First-principles data

According to r2SCAN, Zr3O [P6322, No. 182] has an elongation of the equilibrium shape of 1.06, a flatness of the equilibrium shape of 1, a mean surface energy of the equilibrium shape of 1.82 J/m², a formation energy of a 5 nm particle of -1.256 eV per atom and a sphericity of the equilibrium shape of 0.95.

At the r2SCAN level, Y6As5Se [C2/m, No. 12] shows a bulk modulus of 82 GPa.

At the r2SCAN level, a (11-1)-oriented surface of Tb2Ir2Pb [C2/c, No. 15] shows a surface energy of 1.1 J/m2.

According to r2SCAN, the (100) surface of zinc-blende CdS [F-43m] has a surface energy of 0.6 J/m2.

At the r2SCAN level, CePt2B [P6222] shows a density of 12.99 g/cm³, an energy above competing phases of -10 meV/atom, a cohesive energy of 6.37 eV/atom and a states at Fermi level of 0.36 per eV per atom.

According to r²SCAN+rVV10, CuAu-ordered copper indium disulfide [P-4m2, No. 115] has a volume of 21 Å³/atom. As measured, CuInS2 (I-42d) has a volume of 21.20 Å³/atom (diffraction).

According to r2SCAN, hcp nickel [P63/mmc, No. 194] has a bulk modulus of 214 GPa. In experiments on Ni (fcc, Fm-3m), the bulk modulus is 186 GPa.

According to r²SCAN+U, La4MgMo2O12 [P-1] has a density of 6.66 g/cm³ and an energy above competing phases of 21 meV/atom.

According to r2SCAN, a (201)-oriented surface of Sc2Zn2In [P4/mbm, No. 127] has a surface energy of 1.3 J/m2.

According to r2SCAN, a (102)-oriented surface of Ag2ZnGeTe4 [I-42m, No. 121] has a surface energy of 0.3 J/m2.

According to a fit to the RPA's screening (on r²SCAN's bands), cubic BaSnO3 [Pm-3m] has an inverse range of the screening of 1.43 Å⁻¹.

According to r²SCAN+rVV10, Dy4Ni3Ge [Pmm2, No. 25] has a volume of 20 Å³/atom.